Simulation summary

HSEsol gives Ca2Zn4AlGa3 in C222 a volume of 18.7 Å³/atom.

DFT-PBEsol gives CrO<sub>8</sub>SiY<sub>2</sub> in No. 82 (pressurized to 6 GPa) a volume of 10.8 Å³/atom.

SevenNet-0 (machine-learned potential) gives SrIrAlO6 in P-31c a volume of 13.5 Å³/atom.

PET-OMAD-S+D3(BJ) (machine-learned potential) predicts that Ge<sub>2</sub>H<sub>4</sub>O<sub>2</sub>SSe in No. 7 (pressurized to 3 GPa) has a volume of 12.0 Å³/atom.

OFR2 predicts that HfZrSi2As2 in P4mm has a volume of 17.7 Å³/atom.

DFT-PBEsol predicts that AlNTi<sub>3</sub> in No. 221 has a volume of 13.7 Å³/atom.

rev-vdW-DF2 gives Hf2ZrSe4Te2 in P-3m1 (+0.5% biaxial strain in the (0001) plane) a volume of 26.9 Å³/atom.

DFT-PBEsol gives ScPt6Ga in P4/mmm a volume of 15.1 Å³/atom.

DFT-PBEsol gives BaCa3S4 in Cmmm a volume of 24.8 Å³/atom.

DFT-PBEsol predicts that La2CoCuGe2 in P-6m2 has a volume of 20.8 Å³/atom.

DFT-r2SCAN gives Cd<sub>2</sub>PbSeTe<sub>2</sub> in No. 156 (pressurized to 2 GPa) a volume of 34.7 Å³/atom.

rVV10 gives ZrVS3Se in Pm a volume of 21.2 Å³/atom.

DFT-r2SCAN gives InAl5SbAs5 in P3m1 (at 4 GPa) a volume of 23.5 Å³/atom.

HSE06+D3 gives Cl<sub>4</sub>H<sub>2</sub>Si<sub>2</sub> in No. 14 a volume of 25.1 Å³/atom.

PET-OMAD-S (machine-learned potential) predicts that triclinic CuO<sub>4</sub>W (+3% uniaxial strain parallel to [001]) has a volume of 11.3 Å³/atom. Experimentally, unstrained CuO4W (P-1) has a volume of 11.02 Å³/atom (diffraction).

rVV10 predicts that C14H14N4O6 in P-1 has a volume of 8.8 Å³/atom. Experimentally, it has a volume of 8.87 Å³/atom (100 K, diffraction).